Simulation summary

Q: What does GW (G0W0@PBE) give for La2O2Se [#164]?
A: The calculated lowest direct bandgap is 4.326 eV.

Q: What does PBEsol give for Re3Fe3Pt2 [#38]?
A: The calculated Eg is 0.00 eV.

Task: estimate the PBE+D3(BJ) result for MoOS [#129].
Answer: volume 13.4 Å³ per atom

Task: estimate the PBEsol result for AuNi2 [I4/mmm] (spins alternating (110) planes) (remark: doubtful).
Answer: electronic DOS in a window of about ±0.4 eV centered on the Fermi energy 1.463 states/eV per atom

Task: estimate the MACE-MPA-0 (machine-learned potential) result for NbVN2 [#8].
Answer: Voigt–Reuss–Hill shear modulus 125.8 GPa, E_Hill 333.1 GPa, highest zone-center phonon frequency of the computed cell 584.4 cm-1 and energy relative to the Pmm2 ordering -5.079 meV per atom

Q: What does PBEsol give for Zr3GeSi2N8 [#6] (remark: doubtful)?
A: The hole effective mass mh* harmonically averaged over directions is 1.833 mₑ.

Q: What does PBEsol give for columbite-type SnO2?
A: The calculated lowest direct bandgap is 1.220 eV.
Experiment gives SnO2 (Pbcn) a band gap of 3.74 eV (film, optical transmission).

Task: estimate the LDA result for GaN [#194].
Answer: formation enthalpy -0.21 eV/atom
In experiments on GaN (P63mc), the formation enthalpy is -37.7 kcal/mol, or -0.817 eV/atom (N2 equilibrium pressure).